gold monoselenide (space group C2/m, no. 12) was studied in vdW-DF2, where its formation energy equals -0.16 eV/atom. In experiments on it, the formation enthalpy is -8.36 kJ/mol (with 3–5% of the gold replaced by silver, at 298 K, by solid-state galvanic cells).